DFT results

Task: estimate the GGA-PBE result for Zr4MgGeC2 (P-6m2).
Answer: average volume per atom 17.8 A^3/atom

Q: What does Stillinger-Weber (force field) give for ordered Cd0.75Zn0.25Se0.5Te0.5 (P3m1) (uniaxial strain ∥ [0001]: -3%)?
A: The average volume per atom is 28.8 A^3/atom.

Task: estimate the GGA-PBEsol result for ZnLaScO4 (I4mm).
Answer: average volume per atom 12.5 A^3/atom

Q: What does GGA-PBE give for LiNiOS (R3m)?
A: The average volume per atom is 11.6 A^3/atom.

Task: estimate the GGA-PBE result for CaHfO2S (P4/mmm) (at 3 GPa).
Answer: average volume per atom 16.8 A^3/atom

Q: What does PET-MAD-S 1.6 (machine-learned potential) give for β-MoGe2 ((001) in-plane biaxial strain of +1%)?
A: The average volume per atom is 15.3 A^3/atom.
Experimentally, unstrained MoGe2 (Pnma) has a volume of 15.65 Å³/atom (diffraction).

Q: What does GGA-PBEsol give for RuNi2Si6 (P-3m1)?
A: The average volume per atom is 13.6 A^3/atom.

Q: What does revPBE give for PtAl (P-6m2)?
A: The average volume per atom is 15.5 A^3/atom.

Q: What does optB88-vdW give for NbMoS4 (Pm)?
A: The average volume per atom is 19.0 A^3/atom.

Q: What does AM05 give for ordered GaP0.5As0.5 (Cm)?
A: The average volume per atom is 21.9 A^3/atom.

Q: What does r²SCAN give for awaruite (FeNi3)?
A: The average volume per atom is 10.9 A^3/atom.
Experiment gives it a volume of 11.14 Å³/atom (diffraction).

Q: What does LDA give for NiCu3 (R-3m) ((0001) in-plane biaxial strain of +2%)?
A: The average volume per atom is 10.8 A^3/atom.